| formula | symmetry | case | theory | result | measured |
|---|---|---|---|---|---|
| monoclinic dilithium oxalate (Li₂C₂O₄) | C2/m | - | DFT (r2SCAN) | volume per atom 10 Å3/atom | - |
| orthorhombic La₃Pd₃SbP₂ | Cmcm | - | DFT (r2SCAN) | volume per atom 23 Å3/atom | - |
| monoclinic Cu₂Hg(CN)₄ | Pm | - | r2SCAN+rVV10 | computed band gap 1.8 eV | - |
| LiCoPO4 | Pc | - | r2SCAN+U | magnetic moment per atom 0.0 μB/atom | LiCoPO4 (olivine, orthorhombic, Pnma): saturation moment per atom 0.5143 μB (along b, pulsed-field magnetization) |
| monoclinic titanium(III) borate (TiBO₃) | C2/c | - | r2SCANh | magnetic moment per atom 0.2 μB/atom | - |
| KCdAu3(CN)6 | P312 | - | r2SCANh | volume per atom 20 Å3/atom | volume 19.70 Å³/atom (295 K, diffraction) |
| orthorhombic Rb₂HgS₂ | Ibam | - | hybrid DFT (HSE06) | computed band gap 2.5 eV | - |
| tetragonal Na₂PtH₄ | I4/mmm | - | HSE06 with spin-orbit coupling | HSE06+SOC band gap 2.96 eV; VBM spin splitting (HSE06) 0.000 meV; α_R (VBM, HSE06) 0.00 eV Å; CB-edge spin splitting Δ_c from HSE06 0.000 meV; CBM Rashba splitting coefficient calculated with HSE06 0.00 eV Å; valence-band-edge valley splitting calculated with HSE06 0.000 meV | - |
| tetragonal BeMnO₂ | I-42d | - | DFT (r2SCAN) | magnetic moment per atom 0.0 μB/atom | - |
| tetragonal Na₂MnSe₄ | I-42d | - | DFT (r2SCAN) | crystallographic density D_x 3.76 g/cm3; formation energy ΔE_cp relative to the most competing phases 72 meV atom⁻¹; atomisation energy per atom 3.01 eV atom⁻¹ | - |
| cubic MnCoNiAl | F-43m | transition: Curie | r2SCAN linear response | mean-field T_C from linear-response exchange parameters 1631 K; Curie-Weiss temperature from linear response 1466 K; spin-wave bandwidth (linear response) 598 meV; linear-response spin-wave stiffness constant 714 meV Å² | - |
| MgRuSn4 | I4/mcm | - | rev-vdW-DF2 | magnetic moment per atom 0.0 μB/atom | - |
| Lu2H2TeSe | P3m1 | start: r²SCAN | G0W0@r2SCAN | minimum direct band gap E_g (G0W0 on r2SCAN) 2.60 eV; offset of the smallest direct gap above the band gap in G0W0 starting from r2SCAN 0.00 eV | - |
| orthorhombic LiSiON | Pna2₁ | - | DFT (r2SCAN) | magnetic moment per atom 0.0 μB/atom | - |
| monoclinic Co₅Ru₃P₄ | Pm | - | r2SCAN+rVV10 | magnetic moment per atom 0.5 μB/atom | - |
| chalcopyrite ZnSiAs2 | I-42d | - | r2SCAN+rVV10 | magnetic moment per atom 0.0 μB/atom | - |
| tetragonal CsPdSn₄ | I4/mcm | - | DFT (r2SCAN) | magnetic moment per atom 0.0 μB/atom | - |
| tetragonal RbNbOCl₄ | P4 | - | DFT (r2SCAN) | enthalpy of formation -2.0 eV atom⁻¹ | - |
| NaSrUTe3 | C2/m | - | DFT (PBE) | volume per atom 34 Å3/atom | - |
| triclinic Li₄WO₅ | P-1 | - | DFT (PBE) | enthalpy of formation -2.2 eV atom⁻¹ | - |
| monoclinic LaBi₃Fe₄O₁₂ | Pm | - | DFT (r2SCAN) | computed band gap 1.7 eV | - |
| monoclinic LiOH·H₂O | C2/m | - | r2SCAN+rVV10 | crystallographic density D_x 1.59 g/cm3; formation energy ΔE_cp relative to the most competing phases -20 meV atom⁻¹; atomisation energy per atom 3.78 eV atom⁻¹ | density 1510 kg/m³ (monoclinic, 298 K) |
| orthorhombic TaCoB | Pnma | NM calculation | DFT (r2SCAN) | modulus of elasticity in shear 179 GPa; elastic modulus 449 GPa | - |
| Sr3H5 | P63/mcm | - | DFT (r2SCAN) | volume per atom 16 Å3/atom | - |